- Ca3AsBr3 (space group Pm-3m): r²SCAN+rVV10 V/N 29.2 Å^3/atom
- TlZrTe2 (space group R3m): r²SCAN+rVV10 V/N 30.2 Å^3/atom
- GaNiGe (space group F-43m): r²SCAN V/N 14.8 Å^3/atom
- Ni3Pr2As2P2 (space group P-4m2): r²SCAN V/N 17.2 Å^3/atom
- full-Heusler SnPt2Sc: r²SCAN V/N 17.7 Å^3/atom; vs experiment: volume = 17.28 Å³/atom (diffraction)
- V2LaK3O8 (space group C2/m): r²SCAN V/N 17.1 Å^3/atom
- spinel Ga2CdO4 (space group Fd-3m): r²SCAN V/N 11.4 Å^3/atom
- Th4C3O (space group Pm-3m): PBE V/N 18.6 Å^3/atom
- EuAlF5 (space group C2/m): r²SCAN V/N 12.1 Å^3/atom
- ThGeS (space group I4/mmm): r²SCAN+rVV10 V/N 22.3 Å^3/atom; vs experiment: volume = 22.18 Å³/atom (diffraction)
- rock-salt LaSe: PBE V/N 28.4 Å^3/atom; vs experiment: volume = 27.82 Å³/atom (diffraction)
- ZnMgNa2H6 (space group R-3): r²SCAN V/N 10.3 Å^3/atom
- Rh5Ba2B4 (space group Fddd): r²SCAN V/N 15.0 Å^3/atom
- LiSbF6 (space group R-3): r²SCAN+rVV10 V/N 12.0 Å^3/atom
- RhNiSb2Te2 (space group Pm): r²SCAN V/N 22.7 Å^3/atom
- PtRbCsGe (space group Ama2): r²SCAN+rVV10 V/N 34.7 Å^3/atom
- InMg2AgTe4 (space group Pmn2_1): r²SCAN V/N 34.0 Å^3/atom
- BeCrO4 (space group I-4): r²SCAN+U V/N 14.8 Å^3/atom
- Hf2ReOs (space group Fm-3m): r²SCAN V/N 17.2 Å^3/atom
- Ca4CdO5 (space group C2/m): r²SCAN V/N 13.6 Å^3/atom
- Bi2O2Se (space group I4/mmm): r²SCAN+rVV10 V/N 18.3 Å^3/atom; vs experiment: volume = 18.49 Å³/atom (diffraction)
- RhAcSi (space group P2_13): r²SCAN V/N 23.1 Å^3/atom
- Mo4W4Mg3B8 (space group I-4m2): r²SCAN+rVV10 V/N 11.9 Å^3/atom
- SrGa2 (space group P6/mmm): r²SCAN V/N 25.7 Å^3/atom